First-principles data

With DFT (PBEsol), we obtain for CdNi (R$\bar{3}$m, no. 166) a mean atomic volume of 15 A^3/atom. Experiment gives CdNi (Fd-3m) a volume of 15.41 Å³/atom (293 K, diffraction).
Calculations on InB$_3$As$_4$ (P$\bar{4}$m2, no. 115) with BEEF-vdW yield a mean atomic volume of 17 A^3/atom.
Calculations on TaHfMo$_2$P$_4$ (Pmm2, no. 25) with PET-OMAD-S (machine-learned potential) yield a mean atomic volume of 15 A^3/atom.
Calculations on BaSi2 (P6/mmm) (-3% biaxial strain in the (11-20) plane) with DFT (PBEsol) yield a mean atomic volume of 23 A^3/atom. As measured, unstrained BaSi2 (P6/mmm) has a volume of 26.87 Å³/atom (diffraction).
Calculations on NaAgCdGeO$_4$ (I$\bar{4}$, no. 82) with DFT (PBEsol) yield a mean atomic volume of 15 A^3/atom.
Calculations on MgAg$_2$SiTe$_4$ (I$\bar{4}$2m, no. 121) (biaxial ε$_∥$ = -3%, (100) plane) with MACE-MPA-0 (machine-learned potential) yield a mean atomic volume of 32 A^3/atom.
With AM05, we obtain for MoPd3 (I4/mmm) a mean atomic volume of 14 A^3/atom.
Calculations on Zn2ZrTi (P4mm) with r2SCAN+rVV10 yield a mean atomic volume of 17 A^3/atom.
With r2SCAN meta-GGA, we obtain for Au$_3$GeS$_4$ (I$\bar{4}$2m, no. 121) a mean atomic volume of 22 A^3/atom.
Calculations on NbRuIrCo (Pmmm, no. 47) with HSE06 hybrid DFT yield a mean atomic volume of 14 A^3/atom.
Calculations on monoclinic SiAs (pressurized to 3 GPa) with rev-vdW-DF2 yield a mean atomic volume of 21 A^3/atom.
With r2SCAN meta-GGA, we obtain for Al$_2$BP$_2$As (I$\bar{4}$m2, no. 119) (under uniaxial strain of +1% in the [100] direction) a mean atomic volume of 18 A^3/atom.
Calculations on MoAs (P$\bar{6}$m2, no. 187) (under uniaxial strain of -1% in the [0001] direction) with SevenNet-0 (machine-learned potential) yield a mean atomic volume of 16 A^3/atom.
Calculations on Cd$_2$SeTe (Pmm2, no. 25) with BEEF-vdW yield a mean atomic volume of 34 A^3/atom.
With r2SCAN meta-GGA, we obtain for TaNiGa (F-43m) (-2% biaxial strain in the (001) plane) a mean atomic volume of 15 A^3/atom.
With DFT-LDA, we obtain for CaAg$_2$GeS$_4$ (I222, no. 23) a mean atomic volume of 20 A^3/atom.
Calculations on W$_2$CoIrNi$_2$Si$_6$ (Fmm2, no. 42) with HISS yield a mean atomic volume of 14 A^3/atom.
Calculations on Sc$_2$Ru$_2$Al (Immm, no. 71) (biaxial ε$_∥$ = +0.8%, (001) plane) with r2SCAN meta-GGA yield a mean atomic volume of 18 A^3/atom.
Calculations on BeZnGe$_2$P$_2$As$_2$ (P1, no. 1) with PET-OMAD-S+D3(BJ) (machine-learned potential) yield a mean atomic volume of 19 A^3/atom.
With vdW-DF2, we obtain for Ag$_3$Al$_2$GaO$_6$ (C2/m, no. 12) a mean atomic volume of 13 A^3/atom.
With PET-MAD-S 1.6 (machine-learned potential), we obtain for Pt3Cd (Pm-3m) (-0.8% biaxial strain in the (001) plane) a mean atomic volume of 16 A^3/atom.
With r2SCAN-L, we obtain for HfMo$_5$ (P4/mmm, no. 123) a mean atomic volume of 17 A^3/atom.
Calculations on CaZnO$_2$ (I4$_1$/amd, no. 141) with r2SCAN meta-GGA yield a mean atomic volume of 12 A^3/atom.
Calculations on InAl$_3$P$_2$Sb$_2$ (P$\bar{4}$m2, no. 115) with PET-OMat-S (machine-learned potential) yield a mean atomic volume of 27 A^3/atom.
Calculations on Ni3Sb (P63/mmc) with HSE12 yield a mean atomic volume of 12 A^3/atom. Measurements on Ni3Sb (Pmmn) find a volume of 13.02 Å³/atom (diffraction).
With MS0, we obtain for TiNbMoGa (P4mm, no. 99) a mean atomic volume of 16 A^3/atom.
With DFT-LDA, we obtain for γ-InSe (R3m) a mean atomic volume of 28 A^3/atom.
Calculations on In$_2$Al (I4/mcm, no. 140) with r2SCAN meta-GGA yield a mean atomic volume of 23 A^3/atom.
With r2SCAN meta-GGA, we obtain for B$_3$As$_2$Sb (P3m1, no. 156) a mean atomic volume of 15 A^3/atom.
Calculations on NaHSe (Cc, no. 9) with r2SCAN meta-GGA yield a mean atomic volume of 25 A^3/atom.
Calculations on Cd5Se4Te (R3m) with DFT-LDA yield a mean atomic volume of 29 A^3/atom.
With DFT-LDA, we obtain for Ag$_2$TlBSe$_4$ (I$\bar{4}$, no. 82) a mean atomic volume of 23 A^3/atom.